1. IrO2, (001) film, about 10 Å thick, with Ge for the outermost Ir: PBEsol E_vac − E_F 5.95 eV
2. MnAlGe, thin (100)-oriented layer, about 8 Å thick, with Hf for the outermost Mn: RPBE E_vac − E_F 3.00 eV
3. ScMn₂ Laves phase(101̄0) surface, 8.4 Å film: PBEsol (remark: doubtful) E_vac − E_F 3.29 eV
4. 4H-NbSe₂ (space group P6̄m2), two-dimensional structure, 3 layers: PBEsol E_vac − E_F 5.63 eV; vs observed: NbSe2 (P63/mmc): work function 5.9 eV